Computed values

Within revPBE, TaScO4 (P-4m2) (remark: doubtful: it includes the strain energy of another functional's geometry) is found to have a formation energy of -2.83 eV/atom.
CuNiIr2 (I4/mmm) was studied in DFT-PBE (remark: without LO-TO splitting), where its highest zone-center phonon equals 247 cm-1.
Within DFT-PBEsol, Hf2ZrTiO8 (Pm) (+1.5% biaxial strain in the (010) plane) is found to have an energy relative to the unstrained cell of 5.054 meV/atom and a mean in-plane stress, positive in tension of 5.116 GPa.
Within DFT-PBE, GaAlN2 (Cm) (remark: doubtful: it includes the strain energy of another functional's geometry) is found to have a formation energy of -1.04 eV/atom.
tetragonal YOCl was studied in DFT-HSE06, where its computed band gap equals 6.53 eV.
An isolated sheet of BN (+0.75% equibiaxial in-plane strain) was studied in DFT-HSE06, where its computed smallest direct gap equals 6.070 eV.
Ag3Zn (Pm-3m) was studied in PBE+SOC, where its density of states within about 0.2 eV of the Fermi level equals 0.279 states/eV per atom and its mean Fermi velocity equals 11.67 10⁵ m/s.
VMoN2 (P-3m1) (+3% biaxial strain in the (0001) plane) was studied in CHGNet 0.3.0 (machine-learned potential), where its energy relative to the unstrained cell equals 13.64 meV/atom and its mean in-plane stress, positive in tension equals 8.158 GPa.
Within DFT-PBEsol, Ti2SiGe (P21/m) is found to have a density of states within about 0.4 eV of the Fermi level of 0.451 states/eV per atom.
rhombohedral BiFeO3 (R3c) (at 10 GPa) was studied in LDA+U (remark: doubtful), where its hole mass (harmonic mean over directions) equals 1.359 m_e.
SnAu2Eu (Fm-3m) ((110)-plane biaxial strain: -1.2%) was studied in DFT-PBEsol, where its volume equals 21.5 Å³/atom.
Within DFT-PBEsol, NiCoFe2B2 (Pma2) ((001)-plane biaxial strain: +1.5%) is found to have a magnetic moment of 0.77 μB/atom.
As measured, unstrained ZnSe (F-43m) has an electronic permittivity of 5.7 and a refractive index of 2.41 (at 10600 nm). Within DFT-PBEsol, ZnSe (P63mc) (at the lattice parameters of ZnS) is found to have a lowest optical phonon at the zone centre (negative if imaginary) of 21.73 cm⁻¹, a mean electronic relative permittivity of 7.127 and a long-wavelength refractive index (mean over directions) of 2.670.
Measurements on unstrained CuAlO2 (R-3m) find a static permittivity of 5.5 (single crystal, along c, polarized infrared reflectance). delafossite CuAlO2 (R-3m) (+2.4% biaxial strain in the (0001) plane, other dimensions held) was studied in DFT-PBE, where its static dielectric constant equals 9.8.
Within DFT-PBEsol, TiHfPb2O6 (P4mm) is found to have an electron effective mass of 0.82 m_e.
Within DFT-r2SCAN, ZrHf4N5 (Immm) ((001)-plane biaxial strain: +1.5%) is found to have a lattice constant a of 3.247 Å, a lattice constant b of 4.595 Å, a lattice constant c of 15.85 Å, a density of 12.29 g/cm³, a mean distance to the nearest neighbour of 2.254 Å and a shortest distance from Hf to its first shell of neighbours of 2.228 Å.
Within DFT-PBEsol, TiGeO4 (P21/c) (-4.5% axial strain along [100] at fixed cross-section) (remark: doubtful) is found to have a static dielectric constant of 78.8.
GePb3C3Sn (Pmm2) (-2.25% strain applied along the [100] axis) was studied in DFT-r2SCAN, where its volume equals 20.5 Å³/atom.
PbSi2Ge3 (Cm) was studied in DFT-PBE, where its lowest optical phonon at the zone centre (negative if imaginary) equals 47.02 cm⁻¹.
Within DFT-PBE, AlSbO4 (P3121) ((0001)-plane biaxial strain: +3%) is found to have a strain normal to the (0001) plane of -1.195 %.
Within PBE+U, Pb3Zr2SnO9 (Amm2) (on the lattice of Pb3Zr2TiO9) is found to have an electron effective mass of 0.34 m_e.
Within DFT-PBE, TaAs (P63mc) is found to have a density of states within about 0.2 eV of the Fermi level of 1.170 states/eV per atom and a mean Fermi velocity of 3.656 10⁵ m/s.
ZnSn3O4 (Pmm2) (ordered Pmm2 structure with 45% unlike-atom pairs) was studied in PBE+D3(BJ), where its lattice constant a equals 3.810 Å, its lattice constant b equals 7.774 Å, its lattice constant c equals 4.702 Å, its density equals 5.788 g/cm³ and its mean distance to the nearest neighbour equals 2.121 Å.
In the lab, unstrained SnBr2 (Pnma) shows a band gap of 3.4 eV (powder, 300 K, diffuse reflectance). SnBr2 (Pnma) (-3.6% biaxial strain in the (001) plane, other dimensions held) was studied in HSE06@PBE, where its computed band gap equals 2.95 eV.